According to LAK, Mg₂SnS₄ in Fd3̄m has a volume of 21.5 Å³/atom. According to HSE06@PBE, Sn₅Ge₃O₈ in P4mm (+2.4% biaxial strain in the (001) plane) has a calculated band gap of 1.30 eV. According to DFT-r2SCAN, Nb₃CoNi₂Si₃ in P3m1 has a formation energy of -0.13 eV/atom. At the DFT-PBEsol level, Hf₃FeCo₂ in P3̄m1 shows a formation energy of -0.40 eV/atom. At the DFT-PBEsol level, BaSrAu₄Sn₄ in P4mm shows a formation energy of -0.62 eV/atom. At the DFT-HSE06 level, La₃TiO₄Cl₅ in Pnma (-2% biaxial strain in the (100) plane) shows a lattice constant a of 17.23 Å, a lattice constant b of 3.974 Å, a lattice constant c of 14.46 Å, a density of 4.733 g/cm³, a mean distance to the nearest neighbour of 2.405 Å and a shortest distance from La to its first shell of neighbours of 2.239 Å. As measured, La3TiO4Cl5 (Pnma) has a = 16.76, b = 4.099, c = 14.634 Å (single crystal, single-crystal structure determination, on the paper's own axes). According to DFT-r2SCAN, Hf₂ZrCo₄Ge₂Si₂ in Immm has a density of states within about 0.4 eV of the Fermi level of 0.602 states/eV per atom, a shear modulus (Hill average) of 116.1 GPa, a Young's modulus (Hill average) of 289.1 GPa, a Poisson's ratio (Hill average) of 0.244, a longitudinal speed of sound in a polycrystal of 6.021 km/s and a transverse speed of sound in a polycrystal of 3.501 km/s. According to DFT-PBEsol, K₂SnAs₂ in Ibam (-1.6% uniaxial strain along [010]) has a calculated smallest direct gap of 1.062 eV.